PbGeO2 (P4mm); rev-vdW-DF2 (remark: without LO-TO splitting); highest optical phonon frequency at Γ 429 1/cm
Mn3ReO6 (P-1); r2SCAN meta-GGA; largest atomic spin magnetic moment 4.470 Bohr magnetons [measured: Mn3ReO6 (P21/c): ordered moment 4.5 μB (for Mn, 10 K, powder neutron diffraction)]